- GeNiRuSi (P2₁): SevenNet-0 (machine-learned potential) formation energy -0.46 eV/atom
- Al₂GaIn₅Sb₈ (Imm2): PET-MAD-S 1.6 (machine-learned potential) formation energy -0.23 eV/atom
- 4H-niobium diselenide (P6̄m2): PBE+D3(BJ) formation energy -0.87 eV/atom
- CsNiCl3-type caesium cadmium bromide: SevenNet-l3i5+D3(BJ) (machine-learned potential) formation energy -1.49 eV/atom [observed: formation enthalpy = -743 kJ/mol (powder, 298.1 K, solution calorimetry)]